{"compound": "monoclinic rubidium yttrium tantalum oxide RbY₄TaO₉", "space_group": "P2₁/m, no. 11", "method": "r²SCAN+rVV10", "volume per atom [Å3/atom]": 14.3}
{"compound": "triclinic mercury titanium oxide HgTi₁₅O₃₂", "space_group": "P1̄, no. 2", "method": "r²SCANh", "volume per atom [Å3/atom]": 10.6}
{"compound": "tetragonal strontium hafnium nitride SrHfN₂", "space_group": "P4/nmm, no. 129", "method": "r²SCAN", "volume per atom [Å3/atom]": 16.7}
{"compound": "GaTaO3", "space_group": "Pm-3m", "method": "HSE06", "volume per atom [Å3/atom]": 12.7}
{"compound": "Li4Ag9Te2", "space_group": "P-3", "method": "r²SCAN", "volume per atom [Å3/atom]": 20.5}
{"compound": "tetragonal Nb₃Hg intermetallic", "space_group": "P4/nmm, no. 129", "method": "r²SCAN", "volume per atom [Å3/atom]": 18.9}
{"compound": "monoclinic silver gold oxide AgAuO₂", "space_group": "P2₁/c, no. 14", "method": "r²SCAN", "volume per atom [Å3/atom]": 14.4}
{"compound": "orthorhombic NiRh₂ intermetallic", "space_group": "Immm, no. 71", "method": "r²SCAN", "volume per atom [Å3/atom]": 12.8}
{"compound": "triclinic CuMg₂₃Cd₇InO₃₂", "space_group": "P1, no. 1", "method": "r²SCANh", "volume per atom [Å3/atom]": 12.8}
{"compound": "tetragonal terbium digermanate", "experiment": "volume = 13.32 Å³/atom (diffraction)", "method": "r²SCAN+rVV10", "volume per atom [Å3/atom]": 13.1}
{"compound": "tetragonal yttrium tungsten oxide Y₂W₂O₇", "space_group": "I4₁/a, no. 88", "method": "r²SCAN+U", "volume per atom [Å3/atom]": 12.5}
{"compound": "GaZr4P2Te4", "space_group": "Pmma", "method": "r²SCAN", "volume per atom [Å3/atom]": 25.7}
{"compound": "YAg5Te4", "space_group": "C2/c", "method": "r²SCAN+rVV10", "volume per atom [Å3/atom]": 25.7}
{"compound": "trigonal Nb₉C₆Sb₂", "space_group": "P3̄1m, no. 162", "method": "r²SCAN", "volume per atom [Å3/atom]": 14.8}
{"compound": "orthorhombic cesium magnesium telluride Cs₂Mg₃Te₄", "space_group": "Ibam, no. 72", "method": "r²SCAN+rVV10", "volume per atom [Å3/atom]": 37.4}
{"compound": "trigonal zirconium cadmium lead boride Zr₅Cd₂PbB₈", "space_group": "P3m1, no. 156", "method": "r²SCAN", "volume per atom [Å3/atom]": 13.5}